First-principles data

crystal & symmetry & case & functional & result & experimental value \\
\hline
La$_{3}$Lu$_{3}$MoSn$_{2}$ & P$\bar{6}$2m & (0001) facet & DFT (r2SCAN) & surface energy σ 1.08 J/m2 & - \\
Zr2VW2ReO16 & P-1 & - & r²SCAN+rVV10 & bulk modulus B$_{0}$ 114 GPa & - \\
HfSnO4 & P2/c & - & DFT (r2SCAN) & calculated minimum direct band gap 4.19 eV & - \\
GeHf & Fm$\bar{3}$m & compare: mixture & RPBE & RPBE band gap 0.00 eV & GeHf (Pnma): band gap 0 eV (metallic, no gap) \\
BaF$_{2}$HLaO & P4/nmm & - & r²SCAN+rVV10 & mass density 5.20 g/cm³; cohesion energy 5.52 eV atom⁻¹ & - \\
orthorhombic KYMnO$_{4}$ & Pbcm & - & hybrid DFT (HSE06) & calculated minimum direct band gap 1.64 eV & - \\
ClGaS$_{4}$Zn$_{3}$ & P$\bar{4}$ & (001) facet & r²SCAN+rVV10 & semilocal IP 8.22 eV; electron affinity χ from a semilocal functional 5.77 eV & - \\
AlK$_{2}$MnO$_{4}$ & I$\bar{4}$ & - & r²SCAN+U & calculated minimum direct band gap 1.97 eV & - \\